compound, space group, system, theory, remark, result, expt.
NbW3S4Se4, "Pm, no. 6", +1.5% [010] uniaxial strain, r2SCAN+D3(BJ), -, calculated electronic band gap 0.00 eV, -
FeCrO4, -, sheet, PBE+U, -, density of states within about 0.2 eV of the Fermi energy 0.089 states/eV per atom; spin polarization near EF 100 %; largest on-site spin moment 3.449 Bohr magnetons, -
TiTaO4, "Cmmm, no. 65", -2% [010] uniaxial strain, PBE, -, calculated electronic band gap 0.00 eV, -
GeSb2STe3, -, atomically thin sheet, r2SCAN, doubtful, ionization energy 5.07 eV, -
Li8GeO6, "P6_3cm, no. 185", +0.5% [1-100] uniaxial strain, rigid-ion Morse (force field), -, cell volume per atom 9.6 Å³/atom, unstrained Li8GeO6 (P63cm): volume 9.37 Å³/atom (diffraction)
beta-TaNO, P21/c, +0.8% biaxial strain in the (010) plane, PET-OMat-S (machine-learned potential), -, cell volume per atom 11.0 Å³/atom, unstrained TaNO (P21/c): volume 10.66 Å³/atom (diffraction)
ordered Sn0.5Si2Ge1.5C, "Cm, no. 8", -, PBE, -, minimum first-shell coordination distance d_min of Sn 2.248 Å; maximum first-shell bond length around tin 2.248 Å, -
In2GaSb3, P3m1, -, PBEsol, -, density of states within about 0.2 eV of the Fermi energy 0.042 states/eV per atom; polycrystalline shear modulus in the Voigt-Reuss-Hill approximation 22.75 GPa; E_VRH 58.41 GPa; elastic modulus C11 78.24 GPa; elastic modulus C12 29.52 GPa; elastic modulus C13 25.72 GPa, -
Bi4O4TeSe, "Cmmm, no. 65", -, SevenNet-l3i5 (machine-learned potential), -, cell volume per atom 20.0 Å³/atom, -
Cu3SSe2, "Cmcm, no. 63", -, MACE-MPA-0 (machine-learned potential), without LO-TO splitting, highest-frequency Γ mode without LO–TO splitting 263 cm-1, -
ordered AgAl0.5Ga0.5Se2, "I-4, no. 82", -, PBE, -, ΔEf -0.54 eV/atom, -
6H-silicon carbide, -, input structure: variant 2 in space group P63mc, rVV10, -, mass per unit volume 3.140 g cm⁻³; average nearest-neighbor distance 1.901 Å; a-axis lattice constant 3.105 Å; cell parameter along the c axis 15.24 Å; closest interatomic contact involving silicon 1.900 Å, "density 3.2 g/cm³ (α (6H)), a = 3.082, c = 15.112 Å (α)"